First-principles data

Within BEEF-vdW, Lu<sub>2</sub>SnN (space group R-3m) is found to have an electronic DOS in a window of about ±0.2 eV centered on the Fermi energy of 0.271 states/eV per atom and a ⟨v<sub>F</sub>⟩ of 6.319 10⁵ m/s.

Within WC, Ca1 O6 Pb1 Sr1 Zr1 (space group R3, no. 146) (remark: doubtful: it includes the strain energy of another functional's geometry) is found to have a Ca<sub>2</sub>ZrPbO<sub>6</sub>–Sr<sub>2</sub>ZrPbO<sub>6</sub> mixing energy (R3 endmembers as reference) of 9.257 meV/atom.

Mg2PdPtH8 (space group C2/m) was studied in GGA-PBEsol, where its atomic volume equals 8.9 Å³/atom.

sodium carbide (space group Immm) was studied in PET-OMat-S (machine-learned potential), where its atomic volume equals 18.1 Å³/atom. Experiment gives it a volume of 18.05 Å³/atom (diffraction).

Within MACE-MPA-0 (machine-learned potential), MnAlTe (space group F-43m) (remark: not the ground state) is found to have an atomic volume of 22.6 Å³/atom.

Within MACE-MPA-0 (machine-learned potential), HfZr<sub>2</sub>O<sub>3</sub> (space group P-62c) is found to have a highest zone-center phonon frequency of the computed cell of 566.7 cm-1 and a ZrO–HfO mixing energy (P-62m endmembers as reference) of -24.17 meV/atom.

RhPt<sub>5</sub> (space group C2/m) (under uniaxial strain of +2.4% in the [100] direction) was studied in GGA-PBEsol, where its atomic volume equals 14.9 Å³/atom.

Within HSE, YScSb (space group P4/nmm) is found to have a ΔE<sub>f</sub> of -1.03 eV atom⁻¹.

BaSe<sub>2</sub>S (space group P-42<sub>1</sub>m) was studied in GGA-PBEsol, where its K<sub>0</sub> equals 36 GPa.

α-Sn (space group Fd-3m) was studied in MACE-MPA-0 (machine-learned potential), where its atomic volume equals 35.8 Å³/atom. In experiments on it, the volume is 34.19 Å³/atom (diffraction).

Ga5AlP4As2 (space group P3m1) (+2% uniaxial strain along [11-20]) was studied in GFN1-xTB (tight binding), where its energy relative to the unstrained structure equals 1.893 meV/atom and its uniaxial stress (tension positive) equals 1.278 GPa.

Al<sub>4</sub>NP<sub>2</sub>As (space group Cm) was studied in N12, where its computed minimum direct band gap equals 0.454 eV.